DFT results

Compound & Space group & Case & Theory & Cell volume per atom [Å^3/atom] & measured \\
\hline
ScMo2N3 (scandium molybdenum nitride) & Cm & - & r2SCAN & 10.4 & - \\
CoHfSnO6 & P212121 & - & r2SCAN+U+rVV10 & 10.9 & - \\
BaV2O2F8 & P-1 & - & HSE06 & 17.1 & - \\
La6Ni23 intermetallic & Fm-3m & - & r2SCAN & 14.7 & - \\
SnGeC & P-1 & - & r2SCAN & 22.2 & - \\
MgAg4Bi2 & C2/m & no spin & r2SCAN+rVV10 & 22.2 & - \\
Cr2SnTe5 (chromium tin telluride) & P21/m & - & r2SCAN+rVV10 & 27.1 & - \\
CaP4 (calcium phosphide) & P21/c & - & r2SCAN & 23.2 & - \\
Nb4Mn6ZnGa & P-3m1 & - & PBEsol & 13.2 & - \\
AgNbSiS4 & P2/m & - & r2SCAN+rVV10 & 20.5 & - \\
Co2Fe6VO8(PO4)3 & P1 & - & r2SCAN+U & 11.3 & - \\
AgScS2 (silver scandium sulfide) & C2 & - & r2SCAN & 19.8 & - \\
Ag4Cu3F10 (silver copper fluoride) & Immm & - & r2SCAN+U & 13.0 & - \\
BiNbO4 (bismuth niobium oxide) & P63 & - & r2SCAN & 18.5 & BiNbO4 (P-1): volume = 13.55 Å³/atom (diffraction) \\
Lu2Co15Ru2 intermetallic & R-3m & - & PBEsol & 12.2 & - \\
BaSrVWO6 & R-3m & - & HSE06 & 12.8 & - \\
Li2CdGe & F-43m & - & r2SCAN & 16.7 & - \\
Ca11B16 (calcium boride) & P4/mmm & no spin & r2SCAN & 19.0 & - \\
Sr2CoSe4 & Pc & - & r2SCAN & 25.5 & - \\
Li2O (lithium oxide) & Fm-3m & - & r2SCAN & 8.0 & volume = 8.23 Å³/atom (diffraction) \\
Bi2IrSe5 & P2/m & - & r2SCAN+rVV10 & 25.6 & - \\
NiPd2Ag2 intermetallic & R-3m & - & r2SCAN & 15.1 & - \\
CaAuGaO4 & Pna21 & - & r2SCAN & 12.7 & - \\
MgThN2 (magnesium thorium nitride) & Pnma & - & r2SCAN & 13.9 & - \\